trigonal BaZn2(PO4)2 [P321] by LDA => volume per atom 14.5 Å^3/atom [experiment: BaZn2(PO4)2 (P21/c): volume = 14.78 Å³/atom (diffraction)]